Simulation summary

formula  symmetry  functional  remark  bulk modulus [GPa]  expt.
szomolnokite (FeSO4·H2O)  C2/c  r2SCAN+rVV10, Reuss's bound, as under hydrostatic pressure  -  52  bulk modulus 45.2 GPa (high-pressure XRD)
scheelite-type calcium tungstate  -  MS2  -  82  bulk modulus 74 GPa (scheelite, powder, ADXRD in diamond-anvil cell)
cubic Laves phase NbCr2  -  MS2  -  247  bulk modulus 229.4 GPa (experiment quoted from Chu et al. 1995)
jamesonite (Pb4FeSb6S14)  -  BLYP  it relaxed far from the starting structure  10  -
GaP (gallium phosphide)  -  BEEF-vdW  -  74  bulk modulus 88.7 GPa
Ca3Cr2Si3O12  Ia-3d  PET-OMat, Reuss's bound at 300 K, on a structure that the potential relaxed and DFT didn't  -  134  bulk modulus 165.2 GPa (uvarovite)
body-centered orthorhombic beryllium hydride  -  LAK  -  26  -
Yb2Ti2O7 (ytterbium titanate)  Fd-3m  vdW-DF3-opt2  -  184  bulk modulus 219 GPa (high-pressure X-ray diffraction)
BaZnF4  Cmc21  AM05  -  59  -
antiferroelectric potassium cyanide  -  PBE  -  15  KCN (cubic, Fm-3m): bulk modulus 14.3 GPa (single crystal, 298 K, derived from single-crystal elastic constants)
rock-salt SrO  Fm-3m  SCAN  -  99  bulk modulus 91.2 GPa (adiabatic)
2H-tin disulfide  -  rev-vdW-DF2, under hydrostatic pressure  -  25  bulk modulus 29 GPa (berndtite, single crystal, isothermal, linear P-V fit to 5 GPa, static compression)
alpha-gadolinium  -  PBEsol  -  38  bulk modulus 38.32 GPa (hcp, 293 K)
vuorelainenite (MnV2O4)  -  rev-vdW-DF2  -  171  -
β′-CuZn  -  r2SCAN  -  136  bulk modulus 116.2 GPa (from measured elastic constants)
Ti4Ni2O  Fd-3m  PBEsol  -  187  -
paraelectric cesium dihydrogen phosphate  -  revTPSS, Reuss's bound, as under hydrostatic pressure  -  18  -
zircon-type yttrium chromate(V)  -  RPBE  -  111  bulk modulus 136 GPa (zircon, powder, 300 K, high-pressure XRD)
rock-salt CsF  Fm-3m  PBEsol  -  26  bulk modulus 23.5 GPa (rock-salt)
CsCl-type iron monoaluminide  -  RPBE  -  133  bulk modulus 150 GPa (B2)
spessartine garnet Mn3Al2Si3O12  -  r2SCAN0  -  189  bulk modulus 171.8 GPa (spessartine, isothermal, powder XRD compression)
Ca5(PO4)3F  P63/m  revPBE  -  70  bulk modulus 94 GPa (fluorapatite, mineral, ultrasonic)
CuSe3Br  Pmna  HSEsol, Reuss's bound, as under hydrostatic pressure  -  16  -
Be (beryllium)  P6_3/mmc  r2SCAN+rVV10  -  125  bulk modulus 114 GPa (hcp, single crystal, 300 K, single-crystal XRD under compression)
Mg2Pb (magnesium plumbide)  Fm-3m  rev-vdW-DF2  -  36  bulk modulus 38.6 GPa
hematite (ferric oxide)  -  PBEsol, Reuss's bound at 300 K, on the crystal relaxed again in that  -  171  bulk modulus 207 GPa (hematite)
paraelectric antimony sulfoiodide  Pnma  r2SCAN+D4, Reuss's bound, as under hydrostatic pressure  -  17  -
brucite magnesium hydroxide  P-3m1  PBE+D3  -  56  bulk modulus 46 GPa (Brillouin scattering)
otavite (cadmium carbonate)  -  r2SCAN, Reuss's bound, as under hydrostatic pressure  -  98  bulk modulus 98 GPa (powder, 295 K, X-ray P-V data to 7.3 GPa)
zinc-blende ZnS  -  RPBE  -  62  bulk modulus 76.5 GPa (sphalerite)
Ge (germanium)  -  revPBE+D3  -  65  bulk modulus 77.2 GPa (diamond, 298 K)
CaTiSiO5 (calcium titanium silicate)  C2/c  HSE06, Reuss's bound, as under hydrostatic pressure  -  130  bulk modulus 131.4 GPa (titanite structure, A2/a, isothermal, high-pressure phase, fit to data above 3.6 GPa, K' fixed at 4, high-pressure X-ray diffraction)